Simulation summary

Compound	Space group	experiment	Theory	Remark	Magnetic moment [μB/atom]
Eu3In2P4	Pnnm	-	LAK	-	2.33
V₂CAs	P6₃/mmc, hexagonal	-	HSEsol	-	0.00
O'3-NaNiO₂	-	-	r²SCAN+rVV10	-	0.25
Cr₂GeC MAX phase	-	-	BEEF-vdW	in its own antiferromagnetic order	0.00
PbTaSe₂	P6̄m2, hexagonal	-	PBE+D3	-	0.00
hcp Tb	P6₃/mmc, hexagonal	saturation moment per atom 9.34 μB (low-temperature saturation magnetization)	LAK	4f moments left out	0.69
CuCrO2	R-3m	-	vdW-DF3-opt2	in its own antiferromagnetic order	0.00
MgZn2-type ScOs₂	-	-	optB86b-vdW	-	0.00